| crystal | symmetry | case | functional | remark | result | experiment |
|---|---|---|---|---|---|---|
| Ag4Hg2Si2Te5Se3 | P1 | - | HSE | - | calculated energy gap 1.11 eV | - |
| Zn4Cd2SeTe5 | P3m1 | - | PET-OMAD-S (machine-learned potential) | without LO-TO splitting | highest Γ-point phonon frequency 216 1/cm | - |
| ordered In0.6Ga0.2Al0.2P | Cm | at p = 4 GPa | GLLB-SC | - | calculated lowest direct band-gap energy E_dir 2.555 eV | - |
| Ga3AlB3N7 | R3m | - | PET-OMAD-S (machine-learned potential) | - | volume 8.9 Å3/atom | - |
| MgTi2C | P63/mmc | - | r2SCAN-L | - | volume 15.3 Å3/atom | - |
| LuAgSSe | R-3m | +1.5% biaxial strain in the (11-20) plane | r2SCAN+D3(BJ) | - | volume 22.2 Å3/atom | - |
| Mo5Ta | Cmmm | under biaxial strain of +2% in the (001) plane, other dimensions fixed | EAM (force field) | - | lowest optical phonon frequency at Γ (imaginary shown as negative) 135.7 1/cm | - |
| 3R-MoS2 | - | +1.5% strain applied along the [11-20] axis | rev-vdW-DF2 | - | strain energy per atom 2.399 meV/atom; tension-positive uniaxial stress 2.891 GPa | - |
| SnPtO | P3m1 | - | vdW-DF3-opt2 | - | volume 16.2 Å3/atom | - |
| NbSe2 | P63/mmc | - | r2SCAN+rVV10 | doubtful: it includes the strain energy of another functional's geometry | ΔHf -0.98 eV/atom | - |
| L12 Rh3V | - | +2.4% strain applied along the [001] axis | LDA | - | volume 13.2 Å3/atom | unstrained Rh3V (Pm-3m): volume 13.66 Å³/atom (diffraction) |
| Au5Sn | R32 | - | PBEsol+D3(BJ) | - | calculated energy gap 0.00 eV | band gap 0 eV (a metal, no gap) |
| chalcopyrite SnZnSb2 | - | (110) in-plane biaxial strain of -0.75% | GGA-PBEsol | - | lowest optical phonon frequency at Γ (imaginary shown as negative) 41.77 1/cm | - |
| ordered Ga0.5Al0.5As0.25P0.5Sb0.25 | Cmm2 | - | HSE | - | ΔHf -0.46 eV/atom | - |
| ordered Na0.5Rb0.5BiO2 | C2 | - | r2SCAN+D3(BJ)-ATM | - | calculated lowest direct band-gap energy E_dir 2.493 eV | - |
| Al3NP2 | P63mc | - | r²SCAN | - | hole effective mass mh* harmonically averaged over directions 0.452 m_e | - |
| Sr5CaAg4Hg2 | C2/m | on the lattice of Sr5CaAg4Zn2 | HSE | - | calculated energy gap 0.00 eV | - |
| chalcopyrite In0.5Ga0.5P | - | - | MS2 | doubtful: it includes the strain energy of another functional's geometry | relative energy vs. the P-4m2 polymorph -14.35 meV/atom | - |
| Nb3TiCN3 | Pm-3m | - | HSE | doubtful: the k-mesh, or the interpolation on it, may be too coarse | density of electronic states g(E) within roughly 0.2 eV on either side of the Fermi level 0.449 states/eV per atom | - |
| Rb2CsAs | Fm-3m | - | HSE | - | lowest optical phonon frequency at Γ (imaginary shown as negative) 47.57 1/cm | - |
| GeS | P3m1 | (0001) in-plane biaxial strain of -1% | HSE12s | - | calculated energy gap 1.05 eV | unstrained GeS (Pnma): band gap 1.59 eV (single crystal, room-temperature absorption) |
| LaYGa2Al2 | P-3m1 | - | PET-OMat-S (machine-learned potential) | - | bulk modulus B0 61 GPa | - |
| ordered Zn0.5Cd0.5S0.25Se0.5Te0.25 | Amm2 | - | LC-ωPBE | - | calculated energy gap 6.15 eV | - |
| MoN2 | P-6m2 | (0001) in-plane biaxial strain of +1.5% | M11 | - | calculated energy gap 4.93 eV | - |